Calculated properties

With DFT-PBEsol, we obtain for CoNiAl2 (space group Pm) a formation energy of -0.33 eV per atom.
Calculations on hcp Nb (space group P63/mmc) with LDA+SOC (remark: doubtful) yield a mean Fermi velocity of 4.589 10⁵ m/s.
Calculations on rhombohedral PtNi2TeO6 (space group R3) (uniaxially strained by -2.4% along [11-20]) with MACE-MPA-0 (machine-learned potential) yield an energy relative to the unstrained cell of 2.768 meV/atom and a uniaxial stress, positive in tension of -3.080 GPa.
With PET-OMat-S (machine-learned potential), we obtain for monoclinic CoPtPd2Si4 (space group Pm) a volume of 14.3 Å³ per atom.
Calculations on KAlTi2O6 (space group Amm2) (on the lattice of KAlZr2O6) with DFT-PBEsol (remark: doubtful) yield a hole mass (harmonic mean over directions) of 1.923 m_e.
With PBE+D3(BJ), we obtain for GeS2 (space group P42/nmc) a lattice constant a of 3.484 Å, a lattice constant c of 10.82 Å, a density of 3.458 g/cm³ and a mean distance to the nearest neighbour of 2.249 Å. Experimentally, it has a = 3.469, c = 10.975 Å (powder, Rietveld refinement). Experimentally, GeS2 (β (low-temperature form)) has a density of 2.99 g/cm³.
With DFT-PBEsol, we obtain for hexagonal Nb4C3Hf (space group P6_3/mmc) (biaxially strained by -1.5% in the (0001) plane) a strain normal to the (0001) plane of 0.972 %.
With HSE06@PBE, we obtain for orthorhombic InGaAl4P6 (space group C222) (uniaxially strained by +1.5% along [010]) a calculated band gap of 2.23 eV.